Al5Cu2Ni2Ir [Cm], ε_biax = -2% in the (001) plane | PBE | average volume per atom 14 Å³ per atom
NiPd [P-3m1] | r2SCAN | average volume per atom 13 Å³ per atom
orthorhombic perovskite TiBaO3 | PBEsol | average volume per atom 13 Å³ per atom [measured: volume = 12.87 Å³/atom (diffraction)]
InGaAl2O6 [R32], R32 order with 0% unlike pairs | SevenNet-0 (machine-learned potential) | average volume per atom 10 Å³ per atom
GaIn2PAs2 [Immm], external pressure of 2 GPa | r2SCAN | average volume per atom 20 Å³ per atom
Ba [Im-3m] | r2SCAN | average volume per atom 65 Å³ per atom [measured: volume = 63.44 Å³/atom (300 K, diffraction)]
TaSi3C4 [P3m1], uniaxially strained by +3% along [11-20] | r2SCAN | average volume per atom 11 Å³ per atom
anti-CdCl2-type Cs2O [R-3m], at 0.5 GPa | r2SCAN | average volume per atom 33 Å³ per atom [measured: Cs2O (R-3m) at ambient pressure: volume = 33.10 Å³/atom (diffraction)]
Zn3Cd2Se4Te [Imm2], ε_biax = +3% in the (001) plane | revPBE | average volume per atom 29 Å³ per atom
AlGaCu2O4 [C2/m], ε_biax = -1% in the (001) plane | PBE | average volume per atom 11 Å³ per atom
AlGaN2 [Ima2] | PET-OMAD-S (machine-learned potential) | average volume per atom 11 Å³ per atom
CuMgO2 [Cm] | SevenNet-l3i5 (machine-learned potential) | average volume per atom 12 Å³ per atom
SiO2 [P212121], ε_biax = +0.75% in the (100) plane | Vashishta (force field) | average volume per atom 14 Å³ per atom [measured: unstrained SiO2 (P212121): volume = 15.57 Å³/atom (diffraction)]
V6PdSi [Pm-3] | MACE-MPA-0 (machine-learned potential) | average volume per atom 13 Å³ per atom
In2GaAs3 [Imm2] | MACE-MPA-0 (machine-learned potential) | average volume per atom 28 Å³ per atom
SnGeSe2 [Pmn21] | rev-vdW-DF2 | average volume per atom 25 Å³ per atom
Ga3In2As5 [R3m], ε_biax = +2% in the (0001) plane | GFN1-xTB (tight binding) | average volume per atom 25 Å³ per atom
RuPI [P-6m2] | rev-vdW-DF2 | average volume per atom 21 Å³ per atom
bcc Sn [Im-3m] | PET-OMAD-S (machine-learned potential) | average volume per atom 26 Å³ per atom [measured: Sn (I41/amd): volume = 27.06 Å³/atom (298 K, diffraction)]
Zr2HF [P-4m2] | PBEsol | average volume per atom 14 Å³ per atom
GaLiTe2 [R-3m] | PET-OMAD-S (machine-learned potential) | average volume per atom 24 Å³ per atom
Zr2CSn MAX phase [P63/mmc] | SevenNet-0 (machine-learned potential) | average volume per atom 18 Å³ per atom
In2Ni3Cu [P-6m2], ε_biax = -1% in the (0001) plane | SevenNet-l3i5 (machine-learned potential) | average volume per atom 16 Å³ per atom
Ba2Ag2CSe [P-6m2] | PBEsol | average volume per atom 24 Å³ per atom